First-principles data

crystal  space group  case  functional  remark  result  expt.
dolomite calcium magnesium carbonate  -  -  SCAN, Reuss's bound, as under hydrostatic pressure  -  compression modulus 98 GPa  bulk modulus = 94.9 GPa (dolomite, ordered, single crystal, ultrasonic)
rock-salt yttrium mononitride  -  -  r2SCAN meta-GGA  -  unit cell dimension a 4.894 Å  a = 4.894 Å (B1)
minium (lead(II,IV) oxide)  -  using the r²SCAN-relaxed structure  G0W0@HSE06  -  computed lowest direct bandgap 2.88 eV  -
AlN (aluminum nitride)  -  -  r2SCAN meta-GGA  -  formation enthalpy -1.64 eV/atom  formation enthalpy = -318 kJ/mol (hexagonal, 298 K)
stibnite antimony sulfide  -  -  PBE0  -  computed bandgap 2.56 eV  band gap = 1.7 eV (orthorhombic, 300 K)
Ni2Ti4O  #227  -  r2SCAN meta-GGA  -  unit cell dimension a 11.285 Å  a = 11.3 Å (E9_3)
fluorite TbO2  Fm-3m  4f electrons in the valence  r2SCANh  -  formation enthalpy -3.30 eV/atom  formation enthalpy = -971.5 kJ/mol (298 K)
NaCl-type ytterbium monotelluride  -  -  PBEsol, at 300 K with vibrations, on the crystal relaxed again in that  -  volume 29.6 Å³ per atom  volume = 32.25 Å³/atom (diffraction)
ZnSe (zinc(II) selenide)  -  -  r2SCAN+D3  without LO-TO splitting  highest Γ-point phonon frequency 210 cm^-1  highest zone-centre phonon = 207 cm⁻¹ (zincblende, Raman scattering)
Ag2NbS8P2  #62  -  HSE06+D3  -  unit cell dimension a 11.988 Å; length of lattice vector b 26.304 Å; c lattice constant 6.643 Å  a = 12.219, b = 26.372, c = 6.752 Å (diffraction, on the paper's own axes)
YbVO4 (ytterbium orthovanadate)  #141  -  PBE+D3  -  magnetic moment 0.17 μB/atom  -
BiCuOSe (bismuth copper oxyselenide)  #129  -  rev-vdW-DF2  -  modulus of elasticity in shear (isotropic) 32.6 GPa; polycrystalline Young's modulus E 86.3 GPa; polycrystalline Poisson's ratio ν 0.323; C11 144 GPa; C12 63.7 GPa; C13 59.3 GPa  Young's modulus = 76.5 GPa (298 K), Poisson's ratio = 0.25 (298 K)
Os2Si3 (osmium sesquisilicide)  #60  -  OFR2  -  unit cell dimension a 11.174 Å; length of lattice vector b 8.958 Å; c lattice constant 5.587 Å  a = 11.094, b = 8.927, c = 5.551 Å (diffraction, on the paper's own axes)
rock-salt magnesium sulphide  -  -  HSEsol  -  unit cell dimension a 5.166 Å  a = 5.19 Å (cF8)
Ga2Y  #191  -  r2SCAN meta-GGA  -  unit cell dimension a 4.176 Å; c lattice constant 4.135 Å  a = 4.197, c = 4.094 Å (polycrystal, powder X-ray diffraction)
As2O5 (arsenic(V) oxide)  #19  -  GGA-PBEsol  -  volume 12.3 Å³ per atom  volume = 12.07 Å³/atom (diffraction)